First-principles data

## NbSe2, sheet, two layers, turned 180°, Se over Nb
PBE+D3(BJ) results
lattice constant a: 3.423 Å
mean distance to the nearest neighbour: 2.594 Å
height between the outermost atoms: 9.705 Å
spacing of the two layers' centres: 6.334 Å

## NbWGeSi3 in Cm
r²SCAN results
volume: 14.4 Å³/atom

## WMoS4 in P-6m2
rVV10 results
density: 6.085 g/cm³
mean distance to the nearest neighbour: 2.438 Å
lattice constant a: 3.214 Å
lattice constant c: 12.45 Å
mean distance from S to its 3 nearest neighbours: 2.438 Å

## LiTaO3 in R-3c
PBEsol results
remark: doubtful
electron effective mass: 0.62 m_e

## BaSrMo2O6 in P4/mmm
r²SCAN results
density of states within about 0.4 eV of the Fermi level: 0.372 states/eV per atom

## Fe2CoPt3NiRh in Pmm2, superlattice, 1/1 stacking
PBE results
density: 14.07 g/cm³
mean distance to the nearest neighbour: 2.621 Å
lattice constant a: 3.807 Å
lattice constant b: 3.815 Å
lattice constant c: 7.458 Å
mean distance from Ni to its 12 nearest neighbours: 2.640 Å

## Ba3SrSb2 in Immm
PBE results
density: 4.793 g/cm³
mean distance to the nearest neighbour: 3.556 Å
lattice constant a: 5.224 Å
lattice constant b: 5.277 Å
lattice constant c: 18.68 Å
mean distance from Sb to its 9 nearest neighbours: 3.688 Å

## HfSTe, sheet
LDA results
remark: doubtful: it includes the strain energy of another functional's geometry
formation energy: -1.04 eV/atom

## Hf2Zr2NbVN6 in P3m1, 1 + 1 superlattice
PBE results
remark: not the ground state
volume: 11.2 Å³/atom

## Ruddlesden–Popper Li2SrNb2O7 in I4/mmm
PBE results
density: 4.574 g/cm³
mean distance to the nearest neighbour: 2.045 Å
lattice constant a: 3.980 Å
lattice constant c: 18.31 Å
mean distance from Nb to its 6 nearest neighbours: 1.998 Å
experimental value: a = 3.958, c = 18.011 Å (diffraction)

## Cd4TeSSe2 in Cm, superlattice, 1/1 stacking
PBE results
mean distance from S to its 6 nearest neighbours: 2.854 Å
mean distance from Te to its 6 nearest neighbours: 3.019 Å

## WSSe, sheet, 2L, parallel, top-layer S over bottom-layer W
WC results
calculated smallest direct gap: 1.278 eV

## PtO2 (platinum(IV) oxide), sheet, two monolayers stacked with a 180° twist, oxygen above deeper-lying oxygen
PBE+D3(BJ) results
electron affinity: 5.47 eV

## MnCdSn2N2P2 in P3m1, superlattice, 2/2 stacking
PBEsol results
density: 5.682 g/cm³
mean distance to the nearest neighbour: 2.171 Å
lattice constant a: 3.539 Å
lattice constant c: 26.66 Å
mean distance from Mn to its nearest neighbour: 1.911 Å
mean distance from Cd to its nearest neighbour: 2.234 Å

## CoAgCu2 in I4/mmm
EAM (force field) results
remark: not the ground state
volume: 13.3 Å³/atom

## HfSeS in P3m1, superlattice, 1/1 stacking
PET-OMAD-S+D3(BJ) (machine-learned potential) results
volume: 21.4 Å³/atom

## MnCdAsI in P3m1
r2SCAN+rVV10 results
remark: doubtful: it includes the strain energy of another functional's geometry
formation energy: -0.36 eV/atom

## CdZnSeS in Pmm2, 1 + 1 superlattice
PBEsol results
electron effective mass: 0.11 m_e

## Ga2AsP in P-4m2, superlattice, 2/2 stacking
PET-OMAD-S (machine-learned potential) results
volume: 21.4 Å³/atom

## WO3 (tungstic oxide) in P4/nmm
PBEsol results
volume: 13.9 Å³/atom
experimental value: volume = 13.83 Å³/atom (diffraction)

## MgGeAsP in I212121, superlattice, 1/1 stacking
LDA results
calculated band gap: 1.07 eV

## CsLuSeS in P2/m, superlattice, 1/1 stacking
r²SCAN results
calculated band gap: 2.21 eV

## Ga2TeSe, sheet, parallel-stacked bilayer with Te in the hollow position
HSE06@PBE results
calculated band gap: 1.65 eV

## hexagonal delafossite copper scandium oxide
HSE06 results
calculated band gap: 3.78 eV
experimental value: CuScO2 (phase not stated): band gap = 3.5 eV